Simulation summary

Formula  Space group  System  lab value  Theory  Average volume per atom [Å³ per atom]
tetragonal CsMgTlF<sub>4</sub>  I4mm  -  -  WC  17.5
trigonal Ga<sub>2</sub>Al<sub>2</sub>N<sub>3</sub>P  P3m1  +1.6% biaxial strain parallel to (0001)  -  PET-OMat-S (machine-learned potential)  13.3
trigonal Sn<sub>3</sub>Pt<sub>2</sub>S<sub>8</sub>Se<sub>2</sub>  P3m1  uniaxially strained by -1% along [11-20]  -  HSE06+D3(BJ)  20.4
tetragonal MgAg<sub>2</sub>SiSe<sub>4</sub>  I-42m  uniaxially strained by +1.5% along [001]  -  DFT (PBEsol)  24.6
tetragonal WPtCu  P4/nmm  -1% biaxial strain parallel to (110)  -  r2SCAN meta-GGA  14.1
tetragonal NaH<sub>2</sub>N  P-42<sub>1</sub>m  -1% biaxial strain parallel to (001)  unstrained NaH2N (Fddd): volume 11.79 Å³/atom (diffraction)  r2SCAN+D3(BJ)  9.2
trigonal Gd<sub>3</sub>As<sub>2</sub>Bi  P-3m1  -  -  r2SCAN meta-GGA  27.6
tetragonal In<sub>4</sub>SbPBi<sub>2</sub>  I-4  +2% biaxial strain parallel to (001)  -  DFT (PBEsol)  34.0